Calculated properties

When HfSe2 (P-3m1) is measured, the band gap is 1.1 eV. At the HSE03 level, 1T-HfSe2 (P-3m1) shows a theoretical energy gap of 0.76 eV.
At the DFT-LDA level, the CoPd(11-20) surface (R-3m) (4.0-Å-thick slab) shows a magnetic moment per atom of 1.13 μ_B/atom.
According to PET-OMat-S (machine-learned potential), Cu3S2Se2Ta (Cmm2) has a cell volume per atom of 22.2 Å^3/atom.
At the DFT (PBEsol) level, C3GeSn4 (P3m1) shows an electronic density of states near the Fermi level (within about 0.2 eV) of 0.227 states/eV per atom.
At the PET-OMat-S (machine-learned potential) level, Sc-site Cd (Cd_Sc) (site 1 of 2) in LuN4Sc3 (R-3m) (1 of 12 replaced) shows an energy of substitution of 6.04 eV.
At the rVV10 level, an isolated sheet of Cl3Mn (P3_212) (1-layer-thick film) (remark: not the ground state) shows a cleavage energy Ecl of 0.20 J/m2.
At the DFT (PBEsol) level, the (100) surface of Si5CGe4 (Imm2) (3.7 Å film) shows a mean nearest-neighbour (NN) spacing of 2.136 Å, a film thickness (nucleus to nucleus) of 2.748 Å and a minimum interatomic distance of 1.796 Å.
At the r2SCAN meta-GGA level, the AgCa(010) surface (Cmcm) (17.1-Å-thick slab) (remark: doubtful: it includes the strain energy of another functional's geometry) shows a surface energy per unit area of 0.59 J/m2.
At the MACE-MPA-0 (machine-learned potential) level, AlGa2O6Sc (R3) shows an elastic modulus C44 of 77.88 GPa, a largest normal-mode wavenumber at the simulation cell's Brillouin-zone center of 657.0 1/cm and a mixing enthalpy with respect to R3 Sc3AlO6 and R3 Ga3AlO6 of 19.13 meV per atom.
At the HSE06 hybrid DFT level, Al3B5N8 (Cm) shows a theoretical maximum gap around the Fermi energy of 4.431 eV and a theoretical electronic gap between occupied and empty levels of 4.431 eV.
Measurements on the (110) surface of InP (F-43m) find an electron affinity of 4.4 eV ((110) face, derived from the photoelectric threshold). According to PBEsol+D3, the (110) surface of zinc-blende InP (F-43m) (16.9 Å film) has an electron affinity χ of 4.19 eV.
According to DFT (PBE), a neutral W-on-Se antisite (W_Se) in MoS3SeW (R3m) (24-atom simulation cell) has a theoretical electronic gap between occupied and empty levels of 0.000 eV.